Within DFT-PBE, NbAs (I41md) (on the lattice of NbP) is found to have a C44 of 94.34 GPa, a Poisson's ratio from the Hill-averaged bulk and shear moduli of 0.316, a polycrystalline longitudinal sound velocity of 6.727 km s⁻¹, a speed of sound (shear waves, polycrystal) of 3.490 km s⁻¹ and a Debye temperature from elastic constants of 461.6 K. Experiment gives unstrained NbAs (Weyl semimetal phase, I41md) a Debye temperature of 450 K (single crystal, calorimetric, thermal relaxation calorimetry). Within SevenNet-0 (machine-learned potential), SrCa6Ge (P4/mmm, no. 123) is found to have a C44 of 6.79 GPa. Within DFT-PBEsol, In2AlAs2Sb (P3m1, no. 156) is found to have a C44 of 23.48 GPa, a Poisson's ratio from the Hill-averaged bulk and shear moduli of 0.297, an empirically estimated Vickers hardness of 3.804 GPa, a polycrystalline longitudinal sound velocity of 4.123 km s⁻¹, a speed of sound (shear waves, polycrystal) of 2.215 km s⁻¹ and a Debye temperature from elastic constants of 241.1 K. Within rVV10, manganese chloride (MnCl2) (R-3m, no. 166) (keeping the CoCl2 lattice) is found to have a C44 of 10.72 GPa, a highest spin magnetic moment among all atomic sites of 4.324 μ_B and a Poisson's ratio from the Hill-averaged bulk and shear moduli of 0.331. Nb2Ni3Ag (R-3m, no. 166) was studied in PET-OMat-S (machine-learned potential), where its C44 equals 61.39 GPa, its Poisson's ratio from the Hill-averaged bulk and shear moduli equals 0.330, its polycrystalline longitudinal sound velocity equals 5.430 km s⁻¹, its speed of sound (shear waves, polycrystal) equals 2.733 km s⁻¹ and its Debye temperature from elastic constants equals 376.4 K. ordered HgSe0.5Te0.5 (P-4m2, no. 115) was studied in PET-OMAD-S (machine-learned potential), where its C44 equals 16.87 GPa, its Poisson's ratio from the Hill-averaged bulk and shear moduli equals 0.373, its polycrystalline longitudinal sound velocity equals 2.785 km s⁻¹, its speed of sound (shear waves, polycrystal) equals 1.252 km s⁻¹ and its Debye temperature from elastic constants equals 132.8 K. Within DFT (LDA), wurtzite InN (P63mc) is found to have a C44 of 49.20 GPa, a Poisson's ratio from the Hill-averaged bulk and shear moduli of 0.332, an empirically estimated Vickers hardness of 8.355 GPa, a polycrystalline longitudinal sound velocity of 5.569 km s⁻¹, a speed of sound (shear waves, polycrystal) of 2.796 km s⁻¹ and a Debye temperature from elastic constants of 377.6 K. In the lab, it shows a Vickers hardness of 11.2 GPa and a Debye temperature of 660 K (wurtzite, calorimetric, calorimetry). In the lab, InN (P63mc) shows a C44 of 55 GPa (film, grazing-incidence inelastic x-ray scattering). Within PET-MAD-S 1.6 (machine-learned potential), sodium tetrafluoroantimonate (NaSbF4) (R-3m, no. 166) is found to have a C44 of 29.39 GPa. ordered NiGe0.125Si0.875 (R3, no. 146) was studied in SevenNet-l3i5 (machine-learned potential), where its C44 equals 24.81 GPa, its Poisson's ratio from the Hill-averaged bulk and shear moduli equals 0.421, its polycrystalline longitudinal sound velocity equals 5.686 km s⁻¹, its speed of sound (shear waves, polycrystal) equals 2.099 km s⁻¹ and its Debye temperature from elastic constants equals 312.5 K. CoZnO2 (P3m1, no. 156) was studied in rigid-ion Morse (force field), where its C44 equals 41.36 GPa, its Poisson's ratio from the Hill-averaged bulk and shear moduli equals 0.376, its polycrystalline longitudinal sound velocity equals 5.740 km s⁻¹, its speed of sound (shear waves, polycrystal) equals 2.563 km s⁻¹ and its Debye temperature from elastic constants equals 378.2 K. CaSeO4 (P6222) was studied in MACE-MPA-0 (machine-learned potential), where its C44 equals 25.95 GPa, its Poisson's ratio from the Hill-averaged bulk and shear moduli equals 0.290, its polycrystalline longitudinal sound velocity equals 5.706 km s⁻¹, its speed of sound (shear waves, polycrystal) equals 3.104 km s⁻¹ and its Debye temperature from elastic constants equals 399.4 K. Within PET-MAD-S 1.6 (machine-learned potential), CaGeMoO6 (P312, no. 149) (keeping the SrGeMoO6 lattice) is found to have a C44 of 23.49 GPa, a Poisson's ratio from the Hill-averaged bulk and shear moduli of 0.301, a polycrystalline longitudinal sound velocity of 5.646 km s⁻¹, a speed of sound (shear waves, polycrystal) of 3.010 km s⁻¹ and a Debye temperature from elastic constants of 422.3 K.